r²SCAN predicts that FeCo2Ir2ZnGa2 (P4mm) has a DOS within ~0.4 eV of EF of 0.406 states/eV per atom, a spin polarisation in the vicinity of the Fermi level of -24.85 % and a largest local spin magnetic moment μ_spin of 3.124 μB.
MS-PBEl gives Mn2Co5Pt (P4mm) a net magnetization of 2.04 μB per atom.
rSCAN gives Cu6In2BiSb (P-6m2) (remark: doubtful: the k-mesh, or the interpolation on it, may be too coarse) a DOS within ~0.2 eV of EF of 0.399 states/eV per atom.
GW (G0W0@r2SCAN) predicts that BaLi4Sb2 (R-3m) ([0001]–[11-20] shear strain: +6.75%) has a computed minimum direct band gap of 1.907 eV and an optical transition energy (median) of 4.184 eV.
PBEsol gives V3Mo2Cr4 (P-3m1) ([1-100]–[11-20] shear strain: +1.5%) a DOS within ~0.2 eV of EF of 0.562 states/eV per atom, an E_strained − E_unstrained of 0.824 meV per atom and a stress in shear of 1.398 GPa.
r²SCAN predicts that Zr4Ir2Co (R-3m) ((0001) in-plane biaxial strain of +2%, no out-of-plane cell relaxation) has a DOS within ~0.2 eV of EF of 0.523 states/eV per atom, a spin polarisation in the vicinity of the Fermi level of 30.53 % and a largest local spin magnetic moment μ_spin of 1.566 μB.
r²SCAN gives WOs2Ni (P4/mmm) (on the lattice of WFe2Ni) a net magnetization of 0.00 μB per atom.
Experiment gives CdSe (P63mc) a volume of 28.05 Å³/atom (diffraction). SCAN+rVV10 gives zinc-blende CdSe (F-43m) a cell volume per atom of 28.4 Å³/atom.